Calculated properties

cubic LiCo2Si (No. 225)
functional: HSE12s
DOS within ~0.4 eV of E_F: 0.231 states/eV per atom
G_Hill: 150.8 GPa
polycrystalline Young's modulus (Hill): 360.8 GPa
elastic constant C11: 385.6 GPa
elastic constant C12: 104.5 GPa
elastic constant C44: 158.0 GPa

rock-salt InN (Fm-3m)
functional: r²SCAN
E_f: 0.1 eV/atom
measured: InN (P63mc): formation enthalpy -4.8 kcal/mol (298 K)

orthorhombic Ir2Co3Ni3 (No. 25), 1/1 superlattice
functional: SevenNet-0 (machine-learned potential)
G_Hill: 60.86 GPa
polycrystalline Young's modulus (Hill): 165.0 GPa
Poisson's ratio ν_H in the Hill approximation: 0.355
longitudinal wave speed c_L in a polycrystal: 4.576 km s⁻¹
transverse wave speed c_T in a polycrystalline solid: 2.168 km s⁻¹
elastic Debye temperature θ_D: 318.8 K

monoclinic ZrTiPt2Si4 (No. 12), 2/2 superlattice
functional: HSEsol
DOS within ~0.4 eV of E_F: 0.202 states/eV per atom

cubic ZrTiIr6 (No. 225), 1/1 superlattice
functional: PBEsol+DMFT
calculated VBM–CBM gap: 0.0 eV

tetragonal barium dioxide
functional: LDA
calculated VBM–CBM gap: 1.9 eV

orthorhombic Nb5Cr (No. 65)
functional: MACE-MPA-0 (machine-learned potential)
G_Hill: 29.22 GPa
polycrystalline Young's modulus (Hill): 83.30 GPa
highest Γ-point phonon frequency of the simulation cell: 226.2 cm^-1
Poisson's ratio ν_H in the Hill approximation: 0.425
longitudinal wave speed c_L in a polycrystal: 5.186 km s⁻¹
transverse wave speed c_T in a polycrystalline solid: 1.869 km s⁻¹

Ag2AuIn (P3m1)
functional: GGA-PBEsol
atomic volume: 18 Å³/atom

BaTiS3 (Pm-3m)
functional: r²SCAN
atomic volume: 22 Å³/atom
measured: BaTiS3 (P63/mmc): volume 22.92 Å³/atom (diffraction)

cubic FeCoPt6 (No. 225), 1/1 superlattice
functional: GGA-PBEsol
bulk modulus B_0: 259 GPa

TaCoMo (P-4m2), 2 + 2 superlattice
functional: HISS
calculated VBM–CBM gap: 0.0 eV

orthorhombic ZrTa3AlSn (No. 38), 2/2 superlattice
functional: GGA-PBEsol
atomic volume: 19 Å³/atom

tetragonal BaMgCoGa2 (No. 123)
functional: HSE06
DOS within ~0.4 eV of E_F: 0.441 states/eV per atom

tetragonal Au3InSb2 (No. 139)
functional: SG4
DOS within ~0.4 eV of E_F: 0.428 states/eV per atom

ZrTiGe4 (Amm2)
functional: PET-MAD-S 1.6 (machine-learned potential)
atomic volume: 17 Å³/atom

monoclinic Sr2CaIn2Sb4 (No. 12)
functional: GGA-PBEsol
E_f: -0.7 eV/atom

trigonal FrKAu2Te2 (No. 164)
functional: r²SCAN
atomic volume: 35 Å³/atom

tetragonal ZrTiMn2Co2Ga2 (No. 115), 1/1 superlattice
functional: r²SCAN
net magnetization: 1.1 μ_B/atom

Sc2SeSF2 (P21/m), 2 + 2 superlattice
functional: r²SCAN
atomic volume: 14 Å³/atom

trigonal K6OSeS (No. 164), 2/2 superlattice
functional: r²SCAN
E_f: -1.2 eV/atom

orthorhombic iron pernitride (FeN2) (No. 58)
functional: HSE06
DOS within ~0.4 eV of E_F: 0.168 states/eV per atom

tetragonal MgSiAsP (No. 81), 2/2 superlattice
functional: SCAN+rVV10
E_f: -0.4 eV/atom

tetragonal GeSi3 (No. 122)
functional: SCAN
atomic volume: 21 Å³/atom

3R-CuCNS
functional: revTPSS
electron band mass: 0.51 mₑ

tetragonal LaRu2AsSi (No. 107)
functional: r²SCAN
density ρ: 8.106 g/cm³
average distance from each atom to its closest neighbor: 2.565 Å
lattice constant a: 4.223 Å
lattice constant c: 10.20 Å
mean interatomic distance between ruthenium and its 4 nearest neighbouring atoms: 2.408 Å

tetragonal MnPd4Ni3 (No. 139)
functional: GGA-PBEsol
DOS within ~0.4 eV of E_F: 1.324 states/eV per atom
spin polarization ratio near the Fermi energy: -29.17 %
maximum atom-resolved spin moment: 3.641 μ_B

orthorhombic La4GePTe2 (No. 65)
functional: MS-B86bl
calculated VBM–CBM gap: 0.0 eV

orthorhombic HfZrTi2Ir2 (No. 51), 2/2 superlattice
functional: PET-OMat-S (machine-learned potential)
bulk modulus B_0: 172 GPa

3R-copper scandium oxide
functional: r²SCAN
atomic volume: 13 Å³/atom
measured: volume 12.75 Å³/atom (diffraction)

AuAlSn (P42/mmc), 1 + 1 superlattice
functional: SevenNet-l3i5 (machine-learned potential)
atomic volume: 22 Å³/atom

rhombohedral ZrWSe4 (No. 160), 1/1 superlattice
functional: r2SCAN+rVV10
elastic constant C33: 43.63 GPa
elastic constant C44: 11.03 GPa
Poisson's ratio ν_H in the Hill approximation: 0.268

monoclinic Hf2Ta2InGa (No. 13), 2/2 superlattice
functional: r²SCAN
DOS within ~0.4 eV of E_F: 0.620 states/eV per atom